First-principles data

r2SCAN predicts that rhombohedral Cu8Mg3Ge in R3m, #160 has a plasma frequency of 4.81 eV, a v_F,rms of 5.98 ×10⁵ m/s, a bulk resistivity × electron mean free path of 13.7 ×10⁻¹⁶ Ω m², a lowest Drude plasma frequency of 4.65 eV, a highest plasma frequency ω_p in any direction of 5.13 eV and a product of bulk resistivity and mean free path (ρ_0λ) along the optimal axis of 12.4 ×10⁻¹⁶ Ω m².
r2SCAN+rVV10 predicts that RbSrHgBi in F-43m has an E_hull of 37 meV/atom, a cohesive energy of the solid of 2.17 eV atom⁻¹, a volumetric mass density of 6.84 g/cm3 and a formation energy with SOC of -0.653 eV atom⁻¹.
r2SCAN+rVV10 shifted to the HSE06 gap gives monoclinic AlH5 in P2/m, #10 a static refractive index n(0) of 1.69, a clamped-ion dielectric permittivity ε(∞) of 2.85, a RI at 589 nm of 1.72, a long-wavelength Δn of 0.176, a birefringence Δn at 589 nm of 0.195 and an Abbe value of 30.
r2SCAN predicts that orthorhombic Ga11Y3 in Immm, #71 has a maximum ρλ over the transport axes of 21.6 ×10⁻¹⁶ Ω m².
r2SCAN shifted to the HSE06 gap gives orthorhombic VTiLa2N5 in Cmc2_1, #36 a static refractive index n(0) of 2.94, a clamped-ion dielectric permittivity ε(∞) of 8.62, a RI at 589 nm of 3.28, a long-wavelength Δn of 0.235, a birefringence Δn at 589 nm of 0.380 and a photon energy at which the direct absorption coefficient reaches 1 μm⁻¹ of 1.92 eV.
r2SCAN gives monoclinic InPtBa3 in C2/m, #12 an average QTAIM atomic volume of Ba of 37.5 Å^3, an average QTAIM atomic volume of Pt of 44.2 Å^3 and an average QTAIM atomic volume of In of 59.0 Å^3.
Experimentally, Ti2O(PO4)2 (P-1) has a volume of 14.88 Å³/atom (diffraction). r2SCAN predicts that Ti2O(PO4)2 in P-1 has a volume of 15.3 Å3/atom.
r2SCAN+rVV10 gives CH3NdO7S in P43 an in-plane (ab) hole effective mass of 6.0 m0 and a c-axis hole effective mass of 2.5 m0.
r2SCAN gives Hf2V3Pt in R-3m an abs. cross section per particle volume (small sphere in water, 400–700 nm) of 13 μm²/μm³ and an abs. cross section per particle volume (small sphere in water, 700–1350 nm) of 3.3 μm²/μm³.
r2SCAN gives cubic AuSr4 in Pm-3m, #221 an average QTAIM atomic volume of Sr of 43.8 Å^3 and an average QTAIM atomic volume of Au of 64.3 Å^3.
r2SCAN+rVV10 predicts that orthorhombic Cs5SbO in Immm, #71 has a formation energy per atom of -0.83 eV atom⁻¹.
r2SCAN gives orthorhombic Mg2SrO3 in Immm, #71 a C44 of 113 GPa, a C55 of 38.5 GPa and a C66 of 99.3 GPa.
r2SCAN+rVV10 gives monoclinic Pb2SiSe4 in P2_1/c, #14 a formation energy per atom of -0.61 eV atom⁻¹.
r2SCAN gives tetragonal CoTaY in P4/nmm, #129 a NN Ta–Co separation of 2.46 angstrom and a NN Y–Co separation of 2.78 angstrom.
r2SCAN+rVV10 predicts that rhombohedral HfIn2I6 in R-3, #148 has a K_0 of 14 GPa.
r2SCAN+rVV10 gives monoclinic In2CuTe4 in C2/m, #12 a CIELAB lightness L* of 67, an a* (CIELAB colour) of -1, a CIE 1976 b* coordinate of -5 and a metric chroma C*_ab of 5.
r2SCAN gives rhombohedral Pd2HfY in R-3m, #166 an interband ε_2 at 3 eV of 10 and an interband ε_2 at 5 eV of 8.8.
r2SCAN+rVV10 gives orthorhombic Y5Sb4Se in Immm, #71 a volume of 28.4 Å3/atom.
r2SCAN gives Pd8PtSb2 in Immm a Fermi-level DOS projected onto Pd 4d orbitals (per eV per Pd atom) of 0.37, a Fermi-level DOS projected onto Pt 5d orbitals (per eV per Pt atom) of 1.10, a Fermi-level DOS projected onto Sb 5s orbitals (per eV per Sb atom) of 0.12 and a Fermi-level DOS projected onto Sb 5p orbitals (per eV per Sb atom) of 0.36.
r2SCAN predicts that C14 Laves phase Mg2Eu has an average QTAIM atomic volume of Eu of 27.7 Å^3 and an average QTAIM atomic volume of Mg of 29.9 Å^3.
r2SCAN predicts that tetragonal AuVTi2C in P4/mmm, #123 has an average QTAIM atomic volume of Ti of 9.7 Å^3, an average QTAIM atomic volume of V of 10.8 Å^3, an average QTAIM atomic volume of Au of 27.3 Å^3 and an average QTAIM atomic volume of C of 12.4 Å^3.
r2SCAN predicts that cubic Ti3CuSr4O12 in Im-3m, #229 has a calculated band gap of 0.00 eV.
r2SCAN gives the 189Os Mössbauer spectrum of RbUOsO6 in Imma an isomer shift δ at the Os site referred to the iridium-189 source of -0.22 mm/s.
HSE06 predicts that CaCoCl4 in Cmcm has a max abs(m) in Co atomic spheres of 2.61 μ_B.